Calculated properties

Formula  Symmetry  Case  Functional  Remark  Result  observed
CaLa2Ga3  P4/mmm, No. 123  -  r2SCAN+SOC  -  average volume per atom 26.0 Å^3/atom  -
Si5C  P3m1, No. 156  +1.6% (0001) biaxial strain, out-of-plane dimension fixed  r2SCAN+rVV10  -  DOS near E_F (about ±0.2 eV) 0.048 states/eV per atom; strain energy 6.197 meV per atom; mean biaxial stress (tension positive) 3.704 GPa  -
Pd3Nb2O8  P-1, No. 2  -  PBEsol  -  electron band mass 1.36 m₀  -
Cu3In2RhO6  C2/m, No. 12  -  WC  -  electron band mass 0.55 m₀  -
NbSeS4  C2/c, No. 15  -  rSCAN  doubtful: it includes the strain energy of another functional's geometry  ΔH_f -0.43 eV/atom  -
InSb  I4/m  -  MACE-MPA-0 (machine-learned potential)  -  average volume per atom 28.9 Å^3/atom  InSb (F-43m): volume 33.85 Å³/atom (diffraction)
BeCd3TeS3  R3m, No. 160  -  PBEsol  doubtful: two programs disagree under PBEsol  average volume per atom 23.7 Å^3/atom  -
NaSr2LiCl6  R3, No. 146  -  PET-OMAD-S (machine-learned potential)  -  elastic constant C44 11.42 GPa; Poisson's ratio from the Hill-averaged bulk and shear moduli 0.310; polycrystalline P-wave velocity 3.530 km s⁻¹; transverse acoustic velocity v_T in polycrystalline form 1.853 km s⁻¹; θ_D from the mean sound velocity 208.2 K  -
Mg2Ti4CN  P-3m1, No. 164  -  mBEEF  -  calculated energy gap 0.00 eV  -
OsO2  P4_2/mnm, No. 136  -  r2SCAN+SOC  -  DOS near E_F (about ±0.2 eV) 0.390 states/eV per atom  -
Sr2CaO3  P-3m1, No. 164  -  PBEsol  -  θ_D from the mean sound velocity 489.3 K  -
PdCuIn4  P4/mmm, No. 123  -  PBEsol  -  ΔH_f -0.23 eV/atom  -
Ti3Ni2Ga  P4/mmm, No. 123  in the Sc3Ni2Ga lattice  PBEsol  -  DOS near E_F (about ±0.2 eV) 1.469 states/eV per atom; spin polarization near E_F 7.65 %; largest on-site spin moment 0.248 μB; unscreened plasma energy averaged over polarisation directions 3.360 eV; Drude plasma frequency for light polarized in the basal plane 3.550 eV; intraband plasma energy for polarisation parallel to the c axis 2.946 eV  -
SiSe2  Ibam, No. 72  P = 6 GPa  HSE06+D3(BJ)  -  calculated direct gap E_g,dir 2.401 eV  -
Ra2SeF2  I4/mmm, No. 139  -  PBEsol  -  average volume per atom 25.6 Å^3/atom  -
ordered ZnS0.2Te0.8  Imm2, No. 44  -  r2SCAN  -  hole effective mass (harmonic mean over directions) 0.380 m₀  -
Rb2Mg3SiAs4  C222, No. 21  -  r2SCAN  -  average volume per atom 27.2 Å^3/atom  -
Ag2SnSTe2  Cmc21  -  PBEsol  -  θ_D from the mean sound velocity 161.7 K  -
Ti2GaP  Cmcm, No. 63  -  PBEsol  -  θ_D from the mean sound velocity 457.5 K  -
Fe6ZnSi  P4/mmm  -  r2SCAN  -  a-axis lattice constant 4.184 Å; c-axis lattice parameter 5.345 Å; ρ_calc 7.605 g/cc; mean nearest-neighbour distance 2.473 Å  -
CsMgCuSe2  Cmme, No. 67  -  DD-r2SCANH  -  calculated direct gap E_g,dir 4.051 eV  -
MoTa2VC3  R3m, No. 160  -  BEEF-vdW  -  average volume per atom 11.5 Å^3/atom  -
Sc2CoAg  P4/mmm, No. 123  -  SOGGA  -  average volume per atom 16.9 Å^3/atom  -
CaZn2Sn  Fm-3m, No. 225  -  PET-MAD-S 1.6 (machine-learned potential)  -  ΔH_f -0.22 eV/atom  -